- monoclinic InGa3Te2Se2 [Cm], -1% uniaxial strain along [010]: r2SCAN+D3(BJ) volume 28.6 Å³/atom
- monoclinic Ta4MoRuC2N4 [Cm]: MACE-MPA-0 (machine-learned potential) (remark: doubtful: it relaxed to a cell whose proportions differ from the given one's by over 8%) volume 11.2 Å³/atom
- tetragonal PtAg3 [I4/mmm]: PET-OMat-S (machine-learned potential) volume 17.1 Å³/atom
- tetragonal IrCoZn2 [P4/mmm]: MACE-MPA-0 (machine-learned potential) (remark: doubtful: it relaxed to a cell whose proportions differ from the given one's by over 8%) volume 13.1 Å³/atom
- tetragonal antimony oxybromide (SbOBr) [P4/nmm]: r2SCAN+rVV10 volume 19.8 Å³/atom
- hexagonal UReB3 [P63/mmc], +0.8% uniaxial strain along [11-20]: r2SCAN+SOC volume 11.4 Å³/atom; vs observed: unstrained UReB3 (P63/mmc): volume = 11.40 Å³/atom (diffraction)
- tetragonal La2Cu2S5 [P42/m]: r2SCAN volume 22.2 Å³/atom
- RhAg3Cu4 [P2/m]: r2SCAN volume 14.0 Å³/atom
- monoclinic C34H22S4 [C2/m], at 1 GPa: r2SCAN+D3(BJ) volume 10.0 Å³/atom; vs observed: C34H22S4 (C2/m) at ambient pressure: volume = 11.16 Å³/atom (150 K, diffraction)
- rhombohedral GaAl2B2As5 [R3m]: r2SCAN+D3(BJ) volume 18.9 Å³/atom
- tetragonal InGaAlP3 [I4mm]: PET-MAD-S 1.6 (machine-learned potential) volume 19.4 Å³/atom
- trigonal TeAs2 [P-3m1], at 1 GPa: r2SCAN+D4 volume 24.3 Å³/atom
- hexagonal dinickel germanide (Ni2Ge) [P-62m]: MACE-MPA-0 (machine-learned potential) (remark: doubtful: it relaxed to a cell whose proportions differ from the given one's by over 8%) volume 11.9 Å³/atom
- monoclinic C10H8I2N2Pt [C2/c], at 0.5 GPa: rVV10 volume 12.4 Å³/atom; vs observed: C10H8I2N2Pt (C2/c) at ambient pressure: volume = 13.24 Å³/atom (295 K, diffraction)
- trigonal TiSn3S8 [P3m1], -1% uniaxial strain along [1-100]: SevenNet-l3i5+D3(BJ) (machine-learned potential) volume 21.6 Å³/atom
- rhombohedral PbZn5S4Te2 [R3]: r2SCAN volume 24.6 Å³/atom